Calculated properties

Within SevenNet-l3i5 (machine-learned potential), AlIn6SnZr10 (space group P-31m, no. 162) is found to have a bulk modulus K of 96 GPa.
Within MACE-MPA-0 (machine-learned potential), EuCdZnP2 (space group P3m1) (remark: without LO-TO splitting) is found to have an ω_max(Γ) of 267 cm^-1.
Within SevenNet-l3i5 (machine-learned potential), ClCu2N (space group P4_2, no. 77) (remark: without LO-TO splitting) is found to have an ω_max(Γ) of 780 cm^-1.
columbium carbide (NbC) (space group P6_3/mmc, no. 194) (using the NbN cell parameters) was studied in PBEsol, where its density of states within about 0.2 eV of the Fermi energy equals 0.225 states/eV per atom.
Mo2N4NbZr (space group P2/m, no. 10) ((001)-plane biaxial strain: -1.5%) was studied in PBEsol, where its longest N–neighbour distance in the first coordination sphere equals 2.251 Å and its (001) out-of-plane strain equals 0.708 %.
Within PBEsol, AlInN3Sc (space group I4mm, no. 107) (+2% [110] uniaxial strain) is found to have a strain averaged over the two transverse directions of -0.529 %.
Within r²SCAN, InLiO (space group C2/m, no. 12) (external pressure of 2 GPa) is found to have a mean atomic volume of 15.8 Å^3/atom.
LiYPCl (space group R3m) (+2.25% biaxial strain in the (0001) plane, other dimensions held) was studied in PBE+D3(BJ) (remark: doubtful), where its direction-averaged hole mass m_h (harmonic mean) equals 2.034 m₀.
C4GeSi3 (space group Cm, no. 8) ((001)-plane biaxial strain: -2%) was studied in PBE, where its cell length a equals 9.689 Å, its cell length b equals 2.806 Å, its lattice constant c equals 6.711 Å, its ρ_calc equals 3.867 g/cm3, its mean nearest-neighbor separation equals 1.789 Å and its d_min(C–first shell) equals 1.522 Å.
Within r²SCAN+D4, BiSbS3 (space group C2) (+1% biaxial strain in the (001) plane) is found to have a direction-averaged hole mass m_h (harmonic mean) of 0.870 m₀, an E_strain of 0.563 meV atom⁻¹ and an average in-plane stress (σ_xx + σ_yy)/2 (tensile > 0) of 0.376 GPa.
HfO9Sr3Zr2 (space group Cmmm, no. 65) was studied in LDA, where its theoretical energy gap equals 3.35 eV.
Ba2MoO8RuSr2 (space group Amm2, no. 38) ((001)-plane biaxial strain: +2%) was studied in PBE, where its mean atomic volume equals 15.3 Å^3/atom.
Ge4SiSn (space group Imm2, no. 44) ((001)-plane biaxial strain: +2%) was studied in PBEsol (remark: doubtful), where its E_strain equals 6.273 meV atom⁻¹.
Within PBEsol, CuSSeV (space group Pmm2, no. 25) ((001)-plane biaxial strain: +0.5%) is found to have a cell length a of 3.875 Å, a cell length b of 3.882 Å, a lattice constant c of 5.208 Å, a ρ_calc of 4.780 g/cm3, a mean nearest-neighbor separation of 2.294 Å and a d_min(Se–first shell) of 2.412 Å.
Within PBE, Co3FeS8 (space group R-3, no. 148) ((0001)-plane biaxial strain: +2%) is found to have a theoretical energy gap of 0.00 eV.
Fe4MnNi3Pt2 (space group Pm, no. 6) was studied in r²SCAN, where its net spin moment equals 1.85 μ_B/atom.
Within r²SCAN, Ge2C (space group P3m1) is found to have a density of states within about 0.2 eV of the Fermi energy of 0.205 states/eV per atom.
Al2Au2Th (space group P4/nmm, no. 129) ((110)-plane biaxial strain: -0.75%) was studied in r²SCAN, where its (110) out-of-plane strain equals 0.753 %.
Within PBE+rVV10L, Se6SnWZr (space group P3m1, no. 156) (external pressure of 4 GPa) is found to have a density of states within about 0.2 eV of the Fermi energy of 0.242 states/eV per atom.
rhombohedral KNbO3 (space group R3m) was studied in PBE, where its enthalpy of formation equals -2.52 eV atom⁻¹. Measurements on KNbO3 (orthorhombic perovskite, Amm2) find a formation enthalpy of -2.769 eV/atom (powder, 298 K, oxide melt solution calorimetry with thermochemical cycle).
Within Stillinger-Weber (force field), HgZnSSe (space group R3m) (-1.2% uniaxial strain along [0001]) is found to have an E_strain of 0.909 meV atom⁻¹ and a uniaxial stress (+ tensile, − compressive) of -1.018 GPa.
CdZnTe2 (space group P3m1) was studied in TPSS, where its direction-averaged hole mass m_h (harmonic mean) equals 0.237 m₀.
Ga4SeS3 (space group P3m1) (+1% biaxial strain in the (0001) plane) was studied in PET-OMat-S+D3(BJ) (machine-learned potential) (remark: without LO-TO splitting), where its ω_max(Γ) equals 339 cm^-1.
WMoAl10 (space group P312) (+1.5% uniaxial strain along [1-100]) was studied in optB88-vdW, where its density of states within about 0.4 eV of the Fermi energy equals 0.183 states/eV per atom.
GeO6Si2 (space group C2, no. 5) was studied in SevenNet-0 (machine-learned potential), where its mean atomic volume equals 13.7 Å^3/atom.
Ba2TiPbO6 (space group Amm2) was studied in PBEsol (remark: doubtful), where its direction-averaged hole mass m_h (harmonic mean) equals 1.271 m₀.
Within PET-OMat-S (machine-learned potential), Cs2F6FeTl (space group Fm-3m, no. 225) (remark: without LO-TO splitting) is found to have an ω_max(Γ) of 478 cm^-1.
Within LAK, body-centered cubic nickel is found to have a net spin moment of 0.64 μ_B/atom. When Ni (bcc, Im-3m) is measured, the saturation moment per atom is 0.52 μB (film under 3.5 nm thick on GaAs(001)).
Within LDA, Sc3B2N5 (space group C2/m) is found to have a theoretical energy gap of 0.00 eV.
Al2GaIn3N6 (space group Cm, no. 8) ((001)-plane biaxial strain: -1.2%) was studied in MACE-MPA-0 (machine-learned potential), where its mean atomic volume equals 13.1 Å^3/atom.
Within PBEsol, double perovskite Sr2NiTeO6 (space group C2/m) is found to have a maximum spin magnetic moment on a single atom of 1.572 μB.
InGa4P2Sb3 (space group R3m) was studied in PET-OMat-S (machine-learned potential), where its min. optical phonon freq. at Γ (imag. as negative) equals 32.30 cm^-1.